Calculated properties

formula; symmetry; system; method; remark; volume per atom [Å3/atom]; experimental value
Zr₄AgIn; P2/m; -; HISS; -; 22.0; -
HgSe; P3221; -2.25% uniaxial strain along [1-100]; LDA; -; 23.9; unstrained HgSe (F-43m): volume = 27.98 Å³/atom (diffraction)
Sc₆Pd₄AlIn; I4/mmm; -; r2SCAN; -; 19.0; -
Ti4Ni3Cu; Pmmm; -; PET-OMat-S (machine-learned potential); -; 13.8; -
Sc2S; P-3m1; -; r2SCAN; -; 20.8; -
ZnPdCu₂; P4/mmm; -; PBEsol; -; 12.6; -
PtNiSi; P3m1; +2.4% [1-100] uniaxial strain; N12; doubtful: it relaxed to a cell whose proportions differ from the given one's by over 8%; 13.0; -
SrCa₅O₆; C2/m; (001) biaxial strain, ε = -0.5%; rigid-ion Morse (force field); -; 14.1; -